DFT results

Crystal, Space group, observed, Method, Remark, Result
HgCdSBr, Cmmm, -, r2SCAN meta-GGA, -, lattice constant a 9.650 Å; lattice constant b 16.891 Å; lattice constant c 5.465 Å
ZrSiO4, I41/amd, "bulk modulus = 234 GPa (zircon, single crystal, 298 K, assumed K' of 4; data considered anomalous, high-pressure X-ray diffraction)", r2SCAN+rVV10, -, bulk modulus 232 GPa
211 MAX phase AlCTi2, -, -, optB86b-vdW, "the same as without the splitting, since it is a metal in optB86b-vdW", highest phonon at Γ with LO-TO splitting 651 cm⁻¹
Aurivillius-phase strontium bismuth niobate, Cmc21, -, HSE06+D3, -, energy of formation -2.4 eV/atom
fluorite-type strontium fluoride, -, formation enthalpy = -1216.3 kJ/mol (298 K), BLYP, -, energy of formation -4.1 eV/atom
pyrite-type PtSb2, Pa-3, a = 6.44 Å (pyrite type), DFT (PBEsol), -, lattice constant a 6.462 Å
AuCdCsS2, Cmme, volume = 27.93 Å³/atom (diffraction), HSE06 hybrid DFT, -, volume 30 Å³/atom
BiO8Se2V, P21/c, -, B3LYP, it relaxed far from the starting structure, energy of formation -1.4 eV/atom
delafossite CuLaO2, R-3m, "highest zone-centre phonon = 652 cm⁻¹ (3-layer polytype, powder, Raman)", PBE0, without LO-TO splitting, top optical phonon 644 cm-1
Li4GeS4, Pnma, -, MS2, -, energy of formation -1.2 eV/atom
YbVO4 (ytterbium orthovanadate), I41/amd, -, LAK, -, spin moment of Yb 0.97 μB
CeCoIn5, P4/mmm, volume = 22.80 Å³/atom (diffraction), r2SCAN meta-GGA, -, volume 23 Å³/atom
CInZr2 MAX phase, -, -, HSEsol, -, energy of formation -0.9 eV/atom
barite-type barium chromate, -, "a = 9.103, b = 5.526, c = 7.337 Å (diffraction, on the paper's own axes)", DFT (PBE), -, lattice constant a 9.132 Å; lattice constant b 5.677 Å; lattice constant c 7.415 Å
Li2GeO3 (lithium metagermanate), Cmc21, -, AM05, -, bulk modulus 67 GPa
B2 InPd, -, "formation enthalpy = -122.8 kJ/mol (powder, 320 K, liquid-tin solution calorimetry)", DFT-LDA, -, energy of formation -0.5 eV/atom